{"compound": "YScNb3C4 (yttrium scandium niobium carbide)", "space_group": "Cm", "system": "-1.2% biaxial strain in the (001) plane", "method": "DFT-PBEsol", "computed energy band gap [eV]": 0.00}
{"compound": "benzene I (C6H6)", "system": "+2.25% biaxial strain in the (010) plane", "method": "rVV10", "orientationally averaged effective hole mass (harmonic average) [mₑ]": 2.313, "strain energy per atom [meV per atom]": 0.348, "avg. in-plane stress (+ = tension) [GPa]": 0.221}
{"compound": "CsAgSe (cesium silver selenide)", "space_group": "Cmcm", "method": "DFT-PBEsol", "lowest zone-center optical phonon frequency (negative if imaginary) [cm⁻¹]": 20.21}
{"compound": "Cr2SSe2", "space_group": "R-3m", "method": "r2SCAN-L", "total magnetic moment per atom [Bohr magnetons per atom]": 1.20}
{"compound": "Pb5Bi2OSe", "space_group": "P4/mmm", "method": "MACE-MPA-0 (machine-learned potential)", "bulk modulus [GPa]": 45}
{"compound": "intermetallic Pd3In2Sn3", "space_group": "R-3m", "system": "at 20 GPa", "method": "r2SCAN+rVV10+SOC", "cell volume per atom [A^3/atom]": 17.3}
{"compound": "TlErS2 (thallium erbium sulfide)", "space_group": "P63/mmc", "method": "TASK", "total magnetic moment per atom [Bohr magnetons per atom]": 0.75}
{"compound": "MgCd2Zn3Te6", "space_group": "Pmm2", "method": "SCAN+rVV10", "remark": "doubtful: it includes the strain energy of another functional's geometry", "formation energy from the elements [eV per atom]": -0.51}
{"compound": "intermetallic Pt5Ag3", "space_group": "Amm2", "system": "-0.5% biaxial strain in the (001) plane", "method": "PET-OMat-S (machine-learned potential)", "strain energy per atom [meV per atom]": 0.589, "avg. in-plane stress (+ = tension) [GPa]": -1.169}
{"compound": "intermetallic Ni3Pt4Cu", "space_group": "P4/mmm", "system": "at 2.5 GPa", "method": "DFT (r2SCAN)", "remark": "doubtful", "cell volume per atom [A^3/atom]": 13.1}
{"compound": "Sc2ZrPd", "space_group": "P4/mmm", "system": "-0.5% biaxial strain in the (001) plane", "method": "PET-OMAD-S (machine-learned potential)", "cell volume per atom [A^3/atom]": 20.0}
{"compound": "intermetallic MgFe2Pd9", "space_group": "I4/mmm", "method": "WC", "near-Fermi-level density of states (DOS, window half-width ≈ 0.4 eV) [states/eV per atom]": 0.905, "spin polarisation near the Fermi level [%]": -23.38, "largest atomic spin magnetic moment [μB]": 3.293}
{"compound": "ZnInGaSe3Te", "space_group": "P1", "system": "P1 order with 67% unlike pairs", "method": "GW (G₀W₀@r2SCAN)", "computed energy band gap [eV]": 2.06}
{"compound": "ordered PbS0.2Se0.4Te0.4", "space_group": "R-3m", "system": "R-3m order with 14% unlike pairs", "method": "DFT (r2SCAN)", "formation energy from the elements [eV per atom]": -0.60}
{"compound": "CoCuInSb (cobalt copper indium antimonide)", "space_group": "P2/m", "method": "SevenNet-0 (machine-learned potential)", "bulk modulus [GPa]": 93}
{"compound": "intermetallic FeAl", "space_group": "Pm-3m", "system": "+1% uniaxial strain along [110]", "method": "DFT-PBEsol", "cell volume per atom [A^3/atom]": 11.6, "expt.": "unstrained FeAl (Pm-3m): volume = 12.32 Å³/atom (diffraction)"}
{"compound": "YNaSn2S4 (yttrium sodium tin sulfide)", "space_group": "P2/m", "method": "hybrid DFT (HSE06)", "computed energy band gap [eV]": 1.34}
{"compound": "YCo", "space_group": "Cmcm", "system": "-1% uniaxial strain along [100]", "method": "PET-OMAD-S (machine-learned potential)", "strain energy per atom [meV per atom]": 0.350, "σ_uniaxial (tensile > 0) [GPa]": -0.675}
{"compound": "TaFe2B", "space_group": "Cmcm", "method": "DFT-PBEsol", "cell volume per atom [A^3/atom]": 10.7}
{"compound": "Co7Pt", "space_group": "Fmm2", "method": "DFT-PBEsol", "total magnetic moment per atom [Bohr magnetons per atom]": 1.46}
{"compound": "intermetallic Ti3Co7", "space_group": "C2/m", "method": "DFT (r2SCAN)", "remark": "doubtful: it includes the strain energy of another functional's geometry", "formation energy from the elements [eV per atom]": -0.10}
{"compound": "RuFeP4 (ruthenium iron phosphide)", "space_group": "P2/m", "method": "hybrid DFT (HSE06)", "computed energy band gap [eV]": 1.12}
{"compound": "intermetallic Mg2NiAg", "space_group": "Fm-3m", "method": "MACE-MPA-0 (machine-learned potential)", "cell volume per atom [A^3/atom]": 16.4}
{"compound": "intermetallic ScIrAl", "space_group": "P-62m", "method": "N12", "formation energy from the elements [eV per atom]": -0.91}
{"compound": "AuAlSe2 (gold aluminum selenide)", "space_group": "I-42d", "method": "DFT (LDA)", "remark": "without LO-TO splitting", "highest-frequency Γ mode without LO–TO splitting [cm⁻¹]": 358}
{"compound": "ordered Hf2.5Zr1.5PtCu", "space_group": "Cm", "system": "at 6 GPa", "method": "SG4", "computed energy band gap [eV]": 0.00}
{"compound": "anhydrous phase B (Mg14Si5O24)", "method": "HISS", "computed energy band gap [eV]": 7.94}
{"compound": "Y4C3 (yttrium carbide)", "space_group": "I-43d", "method": "PET-OMat-S (machine-learned potential)", "remark": "without LO-TO splitting", "highest-frequency Γ mode without LO–TO splitting [cm⁻¹]": 484}
{"compound": "GdAgOTe", "space_group": "P4/nmm", "method": "PBEsol+U+SOC", "total magnetic moment per atom [Bohr magnetons per atom]": 1.74}
{"compound": "SrY2S3 (strontium yttrium sulfide)", "space_group": "P-3m1", "system": "P3m1 order with 17% unlike pairs", "method": "WC", "remark": "doubtful: it includes the strain energy of another functional's geometry", "formation energy from the elements [eV per atom]": -2.28}
{"compound": "KScTe4 (potassium scandium telluride)", "space_group": "P4/nbm", "method": "PET-OMat-S (machine-learned potential)", "single-crystal elastic constant C44 [GPa]": 9.93, "Poisson's ratio (Voigt–Reuss–Hill average)": 0.256, "longitudinal wave speed c_L in a polycrystal [km s⁻¹]": 3.142, "transverse sound velocity v_t of the polycrystalline aggregate [km s⁻¹]": 1.798, "Debye temperature Θ_D from the average sound velocity [K]": 185.6}
{"compound": "Ca3Zn3Hg", "space_group": "Imm2", "method": "hybrid DFT (HSE06)", "near-Fermi-level density of states (DOS, window half-width ≈ 0.2 eV) [states/eV per atom]": 0.585}